DFT results

- Sc2YGe (P4_2/n): r2SCAN energy of formation -0.52 eV/atom
- In7Pd10 (Cm): r2SCAN energy of formation -0.55 eV/atom
- WTiO4 (P2/m): r2SCAN+U energy of formation -2.63 eV/atom
- Ru3TiO6 (P-1): r2SCAN+U energy of formation -1.68 eV/atom
- V3O5F (Pmn2_1): r2SCAN+U energy of formation -2.61 eV/atom
- Rh2AlFeO6 (Cm): r2SCAN+U energy of formation -1.70 eV/atom
- Mo2BaN4 (Cmc2_1), ISPIN = 1: r2SCAN energy of formation -0.60 eV/atom
- Ga3P4 (P2_1), ISPIN = 1: r2SCAN+rVV10 energy of formation -0.41 eV/atom
- MoPtO5 (P2_1/c): r2SCAN+rVV10 energy of formation -1.44 eV/atom
- GaCu3 (Pmmn), ISPIN = 1: r2SCAN energy of formation -0.10 eV/atom
- Rh2BaGe2As4 (P-1): r2SCAN energy of formation -0.36 eV/atom
- In3P2 (P3m1): r2SCAN+rVV10 energy of formation -0.23 eV/atom
- MoCo (P4/mmm): r2SCAN energy of formation 0.10 eV/atom
- vanadium dioxide (I4_1/amd): r2SCAN+U energy of formation -2.40 eV/atom; vs experiment: V2O4 (P21/c): formation enthalpy = -342 kcal/mol (298 K)
- manganese molybdate (I4_1md): r2SCAN energy of formation -2.06 eV/atom; vs experiment: MnMoO4 (C2/m): formation enthalpy = -1190 kJ/mol (298 K, thermochemical tables)
- AlScZnMgS5 (P2_1/m): optB86b-vdW energy of formation -1.41 eV/atom
- Fe4NiAgF15 (P2_1/m): r2SCAN+U energy of formation -2.43 eV/atom
- CoNdAsO (P4/nmm): r2SCAN energy of formation -1.91 eV/atom
- Zr3O2 (Cmc21): r2SCAN energy of formation -2.34 eV/atom
- CsAsTe (I-4): r2SCAN+rVV10 energy of formation -0.63 eV/atom
- Ba2CuO5B (P6_3/m): r2SCAN energy of formation -2.23 eV/atom
- GaFe2Mn2Ge (P3m1): r2SCAN energy of formation -0.08 eV/atom
- NiSi2Sb (P4/nmm): r2SCAN+rVV10 energy of formation 0.05 eV/atom
- Si2Bi2Se (P21/m): r2SCAN+rVV10 energy of formation -0.10 eV/atom